Computed values

Within rev-vdW-DF2, W₃MoTe₈ (space group P6̄m2, hexagonal) (biaxial ε∥ = -3%, (0001) plane) is found to have a hole mass (harmonic mean over directions) of 0.551 m_e, an energy relative to the unstrained cell of 23.64 meV/atom and a mean in-plane stress, positive in tension of -5.166 GPa.

Within WC, stage-1 LiC₆ is found to have a lowest optical phonon at the zone centre (negative if imaginary) of 205.4 cm⁻¹.

Within PBE+D3(BJ), Ba₃La₂Bi₃ (space group P4̄m2, tetragonal) is found to have a density of states within about 0.2 eV of the Fermi level of 1.223 states/eV per atom.

Nb₂W₃ (space group I4/mmm, tetragonal) was studied in DFT-r2SCAN, where its density of states within about 0.2 eV of the Fermi level equals 0.498 states/eV per atom.

Within DFT-PBEsol, Sr2HfZrO6 (space group Pmma) (remark: doubtful) is found to have a hole mass (harmonic mean over directions) of 2.250 m_e.

Within MACE-MPA-0 (machine-learned potential), Sr₃ReH₇ (space group P6₃/mmc, hexagonal) is found to have a volume of 15 Å³/atom.

Within SevenNet-l3i5 (machine-learned potential), LuGa₂AlO₆ (space group R3, rhombohedral) is found to have a volume of 11 Å³/atom.

Within DFT-PBEsol, Hf₃Nb₅N₈ (space group Fmm2, orthorhombic) (biaxial ε∥ = +3%, (001) plane) (remark: doubtful: the average over energy may be far from the value at the Fermi level itself, and can even change the other way) is found to have a density of states within about 0.4 eV of the Fermi level of 0.336 states/eV per atom.

In experiments on unstrained FeAl (Pm-3m), the ordered moment is 0 μB (for Fe). FeAl (space group Pm-3m) (+1.6% biaxial strain in the (001) plane, other dimensions held) was studied in DFT-r2SCAN, where its density of states within about 0.2 eV of the Fermi level equals 1.144 states/eV per atom, its mean Fermi velocity equals 3.195 10⁵ m/s, its spin polarisation near the Fermi level equals -70.08 % and its largest spin moment on one atom equals 2.186 μB.

In₃AsSb₂ (space group I4/mmm, tetragonal) (-4.5% biaxial strain in (001), no Poisson relaxation) was studied in DFT-PBE (remark: doubtful: the k-mesh, or the interpolation on it, may be too coarse), where its density of states within about 0.2 eV of the Fermi level equals 0.539 states/eV per atom.

PtPdMn₂ (space group C2/m, monoclinic) was studied in DFT-PBEsol (remark: not the ground state), where its net magnetic moment equals 2.0 μB/atom.

When GeTe (R3m) is measured, the highest zone-centre phonon is 123 cm⁻¹ (rhombohedral, A1 mode, Raman). rhombohedral GeTe was studied in PET-OMat-S (machine-learned potential) (remark: without LO-TO splitting), where its highest zone-center phonon frequency equals 147 cm-1.

BeZn₃Te₄ (space group Cm, monoclinic) (+3% axial strain in the [001] direction) was studied in MACE-MPA-0 (machine-learned potential), where its energy relative to the unstrained cell equals 4.862 meV/atom and its uniaxial stress, positive in tension equals 1.868 GPa.

Within DFT-PBEsol, WMoSb₂ (space group P6̄m2, hexagonal) (biaxial ε∥ = -0.8%, (101̄0) plane) is found to have a density of states within about 0.2 eV of the Fermi level of 0.523 states/eV per atom and a mean Fermi velocity of 4.907 10⁵ m/s.

Within PBE+D3(BJ), InTe (space group C2/m, monoclinic) is found to have a shortest distance from In to another atom of 2.855 Å.

In₃PSb₂ (space group I4/mmm, tetragonal) (+1.6% axial strain in the [001] direction) was studied in DFT-PBE, where its density of states within about 0.2 eV of the Fermi level equals 0.601 states/eV per atom, its energy relative to the unstrained cell equals 1.221 meV/atom and its uniaxial stress, positive in tension equals 0.890 GPa.

Within PET-OMAD-S (machine-learned potential), BaSrScNbO₆ (space group P4/nmm, tetragonal) (-3.6% axial strain in the [110] direction) is found to have an energy relative to the unstrained cell of 17.53 meV/atom and a uniaxial stress, positive in tension of -12.15 GPa.

Within rVV10, Ca₂SnGeF₈ (space group P4mm, tetragonal) is found to have a volume of 14 Å³/atom.

Experimentally, GaP (F-43m) has a Poisson's ratio of 0.31 (single crystal), a Knoop hardness of 8.34 GPa and a longitudinal speed of sound of 6.32 km/s (298 K). Within LAK, wurtzite GaP (space group P63mc) is found to have an elastic constant C13 of 33.66 GPa, an elastic constant C33 of 240.8 GPa, an elastic constant C44 of 56.43 GPa, a Poisson's ratio (Hill average) of 0.214, a Vickers hardness (empirical estimate) of 10.35 GPa and a longitudinal speed of sound in a polycrystal of 6.878 km/s.

When Ge (Fd-3m) is measured, the highest zone-centre phonon is 301 cm⁻¹ (Raman spectroscopy). Ge (space group Cmcm) was studied in DFT-r2SCAN (remark: without LO-TO splitting), where its highest zone-center phonon frequency equals 309 cm-1.

Within DFT-PBEsol, Pt7PdGeSi7 (space group Pm) (+1.5% uniaxial strain along [001]) is found to have a density of states within about 0.4 eV of the Fermi level of 0.276 states/eV per atom, an energy relative to the unstrained cell of 1.761 meV/atom and a uniaxial stress, positive in tension of 2.558 GPa.

Within MACE-MPA-0 (machine-learned potential), ReMn₃Zn₄ (space group P4/mmm, tetragonal) (remark: without LO-TO splitting) is found to have a highest zone-center phonon frequency of 246 cm-1.

In₄ScYAs₅N (space group P3m1, trigonal) was studied in PET-OMat-S (machine-learned potential), where its volume equals 28 Å³/atom.

Ti3VO8 (space group C2/m) (+1.8% shear strain between [010] and [100]) was studied in DFT-PBE, where its net magnetic moment equals 0.1 μB/atom.